{"formula": "AgIn₂SbTe₂", "sg": "I-4m2, tetragonal", "xc": "PBEsol", "VRH shear modulus G [GPa]": 15.97, "aggregate Young's modulus Y (VRH) [GPa]": 42.70, "single-crystal elastic constant C11 [GPa]": 69.43, "single-crystal elastic constant C12 [GPa]": 25.07, "single-crystal elastic constant C13 [GPa]": 36.94, "single-crystal elastic constant C33 [GPa]": 55.79}
{"formula": "ordered Al₀.₅In₀.₂₅Ga₀.₂₅Te₀.₅Se₀.₂₅S₀.₂₅", "sg": "Cm, monoclinic", "xc": "PET-OMat-S+D3(BJ) (machine-learned potential)", "VRH shear modulus G [GPa]": 13.87, "aggregate Young's modulus Y (VRH) [GPa]": 35.48, "ω_max(Γ) of the simulation cell [cm⁻¹]": 372.1, "E_mix (ref. In₃GaTe₂SeS and Al₃GaTe₂SeS, both Cm) [meV per atom]": -8.824, "ν_H": 0.279}
{"formula": "VMoSi₂", "sg": "Pmm2, orthorhombic", "xc": "PET-OMAD-S (machine-learned potential)", "VRH shear modulus G [GPa]": 47.99, "aggregate Young's modulus Y (VRH) [GPa]": 132.6, "ν_H": 0.382, "longitudinal acoustic velocity (polycrystalline average) [km s⁻¹]": 6.367, "S-wave velocity of the polycrystalline material [km s⁻¹]": 2.787, "Debye temperature from elastic constants [K]": 392.1}
{"formula": "Ir₃PtGe₄", "sg": "P4/mmm, tetragonal", "xc": "PET-OMAD-S (machine-learned potential)", "VRH shear modulus G [GPa]": 13.24, "aggregate Young's modulus Y (VRH) [GPa]": 38.80, "single-crystal elastic constant C11 [GPa]": 257.6, "single-crystal elastic constant C12 [GPa]": 145.7, "single-crystal elastic constant C13 [GPa]": 159.5, "single-crystal elastic constant C33 [GPa]": 252.1}
{"formula": "LaYV₂O₈", "sg": "I-4m2, tetragonal", "xc": "PET-OMat-S (machine-learned potential)", "VRH shear modulus G [GPa]": 39.73, "aggregate Young's modulus Y (VRH) [GPa]": 106.6, "ω_max(Γ) of the simulation cell [cm⁻¹]": 862.2, "E_mix (ref. YVO₄ and LaVO₄, both I41/amd) [meV per atom]": 15.22, "ν_H": 0.342, "longitudinal acoustic velocity (polycrystalline average) [km s⁻¹]": 6.192}
{"formula": "Hf₃Pb", "sg": "Cmcm, orthorhombic", "xc": "SevenNet-0 (machine-learned potential)", "remark": "doubtful", "VRH shear modulus G [GPa]": 17.20, "aggregate Young's modulus Y (VRH) [GPa]": 48.96, "ν_H": 0.423, "longitudinal acoustic velocity (polycrystalline average) [km s⁻¹]": 3.077, "S-wave velocity of the polycrystalline material [km s⁻¹]": 1.121, "Debye temperature from elastic constants [K]": 134.2}
{"formula": "Ag₂CuTaTe₄", "sg": "P-42m, tetragonal", "xc": "PET-OMAD-S (machine-learned potential)", "VRH shear modulus G [GPa]": 11.97, "aggregate Young's modulus Y (VRH) [GPa]": 30.46, "single-crystal elastic constant C11 [GPa]": 42.98, "single-crystal elastic constant C12 [GPa]": 11.84, "single-crystal elastic constant C13 [GPa]": 12.76, "single-crystal elastic constant C33 [GPa]": 40.03}
{"formula": "Zn2Hg2SSeTe2", "sg": "Fmm2", "xc": "LDA", "VRH shear modulus G [GPa]": 19.99, "aggregate Young's modulus Y (VRH) [GPa]": 53.82, "ω_max(Γ) of the simulation cell [cm⁻¹]": 276.3, "E_mix (ref. Hg₄SSeTe₂ and Zn₄SSeTe₂, both I-42m) [meV per atom]": 12.72, "ν_H": 0.346, "longitudinal acoustic velocity (polycrystalline average) [km s⁻¹]": 3.484}
{"formula": "YNbN₂", "sg": "R-3m, rhombohedral", "xc": "PET-OMAD-S (machine-learned potential)", "VRH shear modulus G [GPa]": 141.5, "aggregate Young's modulus Y (VRH) [GPa]": 351.9, "single-crystal elastic constant C11 [GPa]": 399.1, "single-crystal elastic constant C12 [GPa]": 120.3, "single-crystal elastic constant C13 [GPa]": 157.5, "single-crystal elastic constant C33 [GPa]": 392.1}
{"formula": "TiTaAl", "sg": "P6₃/mmc, hexagonal", "xc": "PET-MAD-S 1.6 (machine-learned potential)", "VRH shear modulus G [GPa]": 88.76, "aggregate Young's modulus Y (VRH) [GPa]": 219.4, "single-crystal elastic constant C11 [GPa]": 268.5, "single-crystal elastic constant C12 [GPa]": 98.29, "single-crystal elastic constant C13 [GPa]": 44.46, "single-crystal elastic constant C33 [GPa]": 335.3}
{"formula": "V₃Cr", "sg": "Immm, orthorhombic", "xc": "MACE-MPA-0 (machine-learned potential)", "VRH shear modulus G [GPa]": 70.54, "aggregate Young's modulus Y (VRH) [GPa]": 191.2, "ν_H": 0.355, "longitudinal acoustic velocity (polycrystalline average) [km s⁻¹]": 6.882, "S-wave velocity of the polycrystalline material [km s⁻¹]": 3.263, "Debye temperature from elastic constants [K]": 466.8}
{"formula": "Mg₂Al₂S₂Se₃", "sg": "P-3m1, trigonal", "xc": "PET-OMat-S+D3(BJ) (machine-learned potential)", "VRH shear modulus G [GPa]": 22.95, "aggregate Young's modulus Y (VRH) [GPa]": 58.03, "single-crystal elastic constant C11 [GPa]": 101.5, "single-crystal elastic constant C12 [GPa]": 33.12, "single-crystal elastic constant C13 [GPa]": 15.56, "single-crystal elastic constant C33 [GPa]": 57.57}
{"formula": "In5Ga2P5As2", "sg": "R3m", "xc": "PBEsol", "VRH shear modulus G [GPa]": 33.86, "aggregate Young's modulus Y (VRH) [GPa]": 86.86, "single-crystal elastic constant C11 [GPa]": 116.8, "single-crystal elastic constant C12 [GPa]": 42.97, "single-crystal elastic constant C13 [GPa]": 37.31, "single-crystal elastic constant C33 [GPa]": 130.5}
{"formula": "ordered Mg₀.₂₅Hg₀.₇₅S₀.₇₅Se₀.₂₅", "sg": "R3m, rhombohedral", "xc": "PBEsol", "VRH shear modulus G [GPa]": 15.50, "aggregate Young's modulus Y (VRH) [GPa]": 42.60, "single-crystal elastic constant C11 [GPa]": 83.39, "single-crystal elastic constant C12 [GPa]": 46.69, "single-crystal elastic constant C13 [GPa]": 40.40, "single-crystal elastic constant C33 [GPa]": 86.57}
{"formula": "BiSb3Te6", "sg": "Pm", "xc": "PET-OMAD-S+D3(BJ) (machine-learned potential)", "VRH shear modulus G [GPa]": 20.39, "aggregate Young's modulus Y (VRH) [GPa]": 53.37, "ν_H": 0.309, "expt.": "BiSb3Te6 (alloy, R-3m): shear modulus = 20 GPa (ultrasonic pulse-echo); Bi0.5Sb1.5Te3 (alloy, R-3m): Young's modulus = 48 GPa (polycrystal, spark plasma sintered, grain size about 0.5 um, pulse-echo), Poisson's ratio = 0.28 (polycrystal, hot pressed)"}
{"formula": "ordered AlAs₀.₆P₀.₄", "sg": "R3m, rhombohedral", "xc": "MACE-MPA-0 (machine-learned potential)", "VRH shear modulus G [GPa]": 37.92, "aggregate Young's modulus Y (VRH) [GPa]": 99.61, "single-crystal elastic constant C11 [GPa]": 148.2, "single-crystal elastic constant C12 [GPa]": 63.53, "single-crystal elastic constant C13 [GPa]": 54.58, "single-crystal elastic constant C33 [GPa]": 158.4}